Computed values

Calculations on SSe$_{2}$Te$_{3}$Zn$_{6}$ (space group Aem2) with PBEsol yield a longitudinal speed of sound in a polycrystal of 4.147 km/s, a transverse speed of sound in a polycrystal of 2.212 km/s and an elastic Debye temperature of 253.4 K.
Calculations on AlIr$_{2}$Sc (space group Fm$\bar{3}$m) with PET-MAD-S 1.6 (machine-learned potential) yield a longitudinal speed of sound in a polycrystal of 5.209 km/s, a transverse speed of sound in a polycrystal of 2.946 km/s and an elastic Debye temperature of 394.9 K.
With PBEsol, we obtain for Mg$_{5}$MnPt$_{6}$ (space group Immm) (remark: not the ground state) a longitudinal speed of sound in a polycrystal of 4.378 km/s, a transverse speed of sound in a polycrystal of 2.351 km/s and an elastic Debye temperature of 315.8 K.
Calculations on CdIn$_{4}$La$_{4}$Li$_{3}$Mg$_{4}$ (space group P$\bar{4}$3m) with PET-OMat-S (machine-learned potential) yield a longitudinal speed of sound in a polycrystal of 3.736 km/s, a transverse speed of sound in a polycrystal of 2.044 km/s and an elastic Debye temperature of 230.0 K.
With PBEsol, we obtain for CdU (space group P4/mmm) a longitudinal speed of sound in a polycrystal of 3.578 km/s, a transverse speed of sound in a polycrystal of 2.245 km/s and an elastic Debye temperature of 270.0 K.
Calculations on CrO$_{6}$RbTe (space group P312) with PBEsol yield a longitudinal speed of sound in a polycrystal of 4.508 km/s, a transverse speed of sound in a polycrystal of 2.348 km/s and an elastic Debye temperature of 312.2 K.
Calculations on NbCu3 (space group Pm-3m) (on the lattice of NbRu3) with MACE-MPA-0 (machine-learned potential) yield a longitudinal speed of sound in a polycrystal of 4.170 km/s, a transverse speed of sound in a polycrystal of 1.695 km/s and an elastic Debye temperature of 231.4 K.
With vdW-DF2, we obtain for B$_{2}$Fe (space group P6/mmm) (remark: doubtful: it relaxed to a cell whose proportions differ from the given one's by over 8%) a longitudinal speed of sound in a polycrystal of 7.522 km/s, a transverse speed of sound in a polycrystal of 3.632 km/s and an elastic Debye temperature of 614.9 K.
Calculations on AlN$_{2}$V$_{7}$ (space group Fm$\bar{3}$m) with PET-MAD-S 1.6 (machine-learned potential) yield a longitudinal speed of sound in a polycrystal of 6.794 km/s, a transverse speed of sound in a polycrystal of 2.674 km/s and an elastic Debye temperature of 393.8 K.
Calculations on CuMgRuTa (space group F$\bar{4}$3m) with MACE-MPA-0 (machine-learned potential) yield a longitudinal speed of sound in a polycrystal of 4.657 km/s, a transverse speed of sound in a polycrystal of 2.063 km/s and an elastic Debye temperature of 279.6 K.
With r2SCAN, we obtain for RuCo5 (space group Cmmm) a longitudinal speed of sound in a polycrystal of 5.915 km/s, a transverse speed of sound in a polycrystal of 3.038 km/s and an elastic Debye temperature of 448.3 K.
Calculations on body-centered cubic Nb with CHGNet 0.3.0 (machine-learned potential) yield a longitudinal speed of sound in a polycrystal of 4.161 km/s, a transverse speed of sound in a polycrystal of 1.074 km/s and an elastic Debye temperature of 138.1 K. In the lab, it shows a longitudinal speed of sound of 5068 m/s (293 K), a transverse speed of sound of 2090 m/s and a Debye temperature of 275 K (compiled low-temperature limit).
Calculations on IrRh3 (space group Pm-3m) with PET-OMat-S (machine-learned potential) yield a longitudinal speed of sound in a polycrystal of 5.713 km/s, a transverse speed of sound in a polycrystal of 3.291 km/s and an elastic Debye temperature of 449.9 K.
Calculations on Al$_{2}$OTi$_{6}$ (space group Fm$\bar{3}$m) with r2SCAN yield a longitudinal speed of sound in a polycrystal of 7.225 km/s, a transverse speed of sound in a polycrystal of 3.844 km/s and an elastic Debye temperature of 518.0 K.
With PET-OMat-S (machine-learned potential), we obtain for CrFeSe$_{6}$Sr$_{2}$ (space group Fm$\bar{3}$m) a longitudinal speed of sound in a polycrystal of 3.103 km/s, a transverse speed of sound in a polycrystal of 0.844 km/s and an elastic Debye temperature of 99.14 K.
With PBEsol, we obtain for CuKTe$_{3}$U (space group Cmcm) a longitudinal speed of sound in a polycrystal of 2.346 km/s, a transverse speed of sound in a polycrystal of 1.210 km/s and an elastic Debye temperature of 129.1 K.
With MACE-MPA-0 (machine-learned potential), we obtain for In$_{3}$U (space group Pm$\bar{3}$m) (remark: not the ground state) a longitudinal speed of sound in a polycrystal of 3.553 km/s, a transverse speed of sound in a polycrystal of 2.087 km/s and an elastic Debye temperature of 235.3 K. As measured, it has a Debye temperature of 174 K (AuCu3 type, powder, 0 K, calorimetric, approximate, not corrected for antiferromagnetic contribution, low-temperature specific heat).
With PET-OMat-S (machine-learned potential), we obtain for Nb3Cu (space group Pm-3n) (on the lattice of Nb3Au) a longitudinal speed of sound in a polycrystal of 4.934 km/s, a transverse speed of sound in a polycrystal of 2.480 km/s and an elastic Debye temperature of 315.9 K.
With PET-MAD-S 1.6 (machine-learned potential), we obtain for Al$_{3}$GaN$_{3}$P (space group Cm) a longitudinal speed of sound in a polycrystal of 8.700 km/s, a transverse speed of sound in a polycrystal of 4.920 km/s and an elastic Debye temperature of 699.0 K.
Calculations on Nb4Ti4Ru4Al3Ga (space group P-43m) with PET-OMat-S (machine-learned potential) yield a longitudinal speed of sound in a polycrystal of 5.768 km/s, a transverse speed of sound in a polycrystal of 2.823 km/s and an elastic Debye temperature of 376.4 K.
Calculations on AlNbNiTa (space group F$\bar{4}$3m) with PET-OMat-S (machine-learned potential) yield a longitudinal speed of sound in a polycrystal of 4.265 km/s, a transverse speed of sound in a polycrystal of 1.455 km/s and an elastic Debye temperature of 196.5 K.
Calculations on Cr2TaHfC4 (space group P2/m) with HSE06 (remark: not the ground state) yield a longitudinal speed of sound in a polycrystal of 7.069 km/s, a transverse speed of sound in a polycrystal of 4.356 km/s and an elastic Debye temperature of 654.2 K.
With PBEsol, we obtain for FeNi$_{2}$S$_{4}$ (space group C2/m) (in the FeV$_{2}$S$_{4}$ lattice) a longitudinal speed of sound in a polycrystal of 5.483 km/s, a transverse speed of sound in a polycrystal of 2.885 km/s and an elastic Debye temperature of 402.1 K.
Calculations on TiMo3 (space group Fm-3m) (at 5 GPa) with SevenNet-0 (machine-learned potential) yield a longitudinal speed of sound in a polycrystal of 5.664 km/s, a transverse speed of sound in a polycrystal of 1.909 km/s and an elastic Debye temperature of 259.3 K.